First-principles data

Formula, Symmetry, Case, lab value, Theory, Remark, Result
ε-indium monoselenide, -, -3% biaxial strain in the (0001) plane, unstrained InSe (P-6m2): highest zone-centre phonon = 226 cm⁻¹ (Raman scattering), PET-OMAD-S+D3(BJ) (machine-learned potential), without LO-TO splitting, top zone-centre optical mode 243 cm^-1
sulfur diiodide (SI2), "P4_2/mnm, no. 136", -, -, r²SCAN+D3(BJ), -, mean atomic volume 38 Å³ per atom
Cd1 O3 Sn2, "C2/m, no. 12", -2.4% uniaxial strain along [010], -, r2SCAN, -, first-shell Sn bond distance (max.) 2.214 Å; average transverse strain 0.557 %
TiVMnCo, P4mm, -, -, PET-OMat-S (machine-learned potential), -, bulk modulus 185 GPa